First-principles data

crystal  space group  case  functional  remark  result  lab value
TiVCu2Ge4  P4mm, tetragonal  -  PET-OMAD-S (machine-learned potential)  -  G_VRH 65.57 GPa; VRH-averaged elastic modulus E 168.2 GPa; elastic modulus C11 194.1 GPa; elastic modulus C12 114.5 GPa; elastic modulus C13 93.90 GPa; elastic modulus C33 173.0 GPa  -
HfTiGe  Ima2, orthorhombic  -  PET-OMat-S (machine-learned potential)  -  transverse wave speed c_T in a polycrystalline solid 3.053 km s⁻¹; Debye temperature Θ_D from the average sound velocity 384.2 K  -
ordered K0.5Na0.5TaO3  Fm-3m, cubic  -  mBJ  doubtful  hole conductivity effective mass (directional harmonic mean) 1.778 m₀  -
YSc2InN4  P4mm, tetragonal  +1.5% biaxial strain in the (001) plane  PBEsol  -  energy relative to the unstrained structure 5.607 meV atom⁻¹; average in-plane stress (tensile positive) 4.888 GPa  -
CdLu3N  Pm-3m  -  PBEsol  -  K_0 99 GPa  -
AlN  F-43m, cubic  -0.75% uniaxial strain along [111]  r2SCAN  -  average volume per atom 10 A^3/atom  unstrained AlN (P63mc): volume 10.43 Å³/atom (diffraction)
MgZr2C  R-3m, rhombohedral  -  r2SCAN  -  average volume per atom 19 A^3/atom  -
C40 TiSi2  -  -  r2SCAN+rVV10  -  E_form -0.5 eV atom⁻¹  TiSi2 (Fddd): formation enthalpy -160 kJ/mol, or -0.554 eV/atom (mass spectrometry)
Mg2Ge2PBi3  C2  +6.75% shear strain between [001] and [010]  HSE06  -  theoretical direct gap E_g,dir 0.258 eV  -
Li4Sr3SnPbN6  Cm, monoclinic  -  r2SCAN  without LO-TO splitting  ω_max(Γ) 682 cm-1  -
Cd2HgS2Te  P3m1, trigonal  -  PBEsol+D3  -  E_form -0.4 eV atom⁻¹  -
InGa6P5As2  R3m, rhombohedral  -  r2SCAN  -  average volume per atom 22 A^3/atom  -
Cd3Zn3S2Te4  P3m1, trigonal  +3.38% shear strain between [1-100] and [0001]  PET-OMAD-S (machine-learned potential)  -  energy relative to the unstrained structure 1.401 meV atom⁻¹; tangential stress 0.467 GPa  -
ordered Ga0.25Al0.75P0.5Sb0.5  P-4m2, tetragonal  +1% uniaxial strain along [001]  rev-vdW-DF2  -  theoretical VBM–CBM gap 0.8 eV  -
Pb3ZnS3Te  R3m  -  PET-MAD-S 1.6 (machine-learned potential)  -  lowest zone-center optical phonon frequency (negative if imaginary) 30.69 cm-1  -
ordered Mg0.25Zn0.75Se0.5Te0.5  P3m1, trigonal  -2.4% biaxial strain in the (0001) plane  HSE06  -  lattice constant a 4.124 Å; length of lattice vector c 14.21 Å; density ρ 5.025 g cm⁻³; mean nearest-neighbour distance 2.537 Å; shortest center-to-vertex distance in the Te coordination polyhedron 2.601 Å; largest Te–ligand distance in the first coordination shell 2.787 Å  -
RbAg5  P6/mmm, hexagonal  -  r2SCAN  -  phonon-limited in-plane resistivity ρ_ab at room temperature 13.13 uOhm cm; c-axis electron-phonon resistivity at room temperature 6.066 uOhm cm; electron-phonon coupling strength λ 0.249; conduction-electron mean free path at room temperature 18.79 nm  -
Ba3As2Sb  P-62m, hexagonal  -  PET-OMAD-S+D3(BJ) (machine-learned potential)  -  elastic modulus C44 20.96 GPa; ν (Hill average) 0.314; longitudinal sound speed in the polycrystalline material 3.242 km s⁻¹; transverse wave speed c_T in a polycrystalline solid 1.689 km s⁻¹; Debye temperature Θ_D from the average sound velocity 171.4 K  -
CdHg3Te4  I-42m  -  r2SCAN  -  average volume per atom 35 A^3/atom  -
MgGa2TeSe3  P1, triclinic  -  HSE06  doubtful: it includes the strain energy of another functional's geometry  mixing energy relative to MgGa2Te4 and MgGa2Se4 in the I-4 structure 9.194 meV atom⁻¹  -
SrLaAuS3  Cmcm, orthorhombic  on the lattice of SrYAuS3  MACE-MPA-0 (machine-learned potential)  without LO-TO splitting  ω_max(Γ) 286 cm-1  -
In2Si2O7  C2/m  -2.4% uniaxial strain along [010]  PBEsol  -  average volume per atom 12 A^3/atom  unstrained In2Si2O7 (C2/m): volume 11.89 Å³/atom (300 K, diffraction)
SiO2  I-42d, tetragonal  +1% uniaxial strain along [110]  HSE06  -  theoretical VBM–CBM gap 7.5 eV  unstrained SiO2 (amorphous): band gap 8.9 eV (approximate)
ordered Zr0.5Ti0.5GeO4  Immm, orthorhombic  -  HSE06  -  theoretical VBM–CBM gap 3.1 eV  -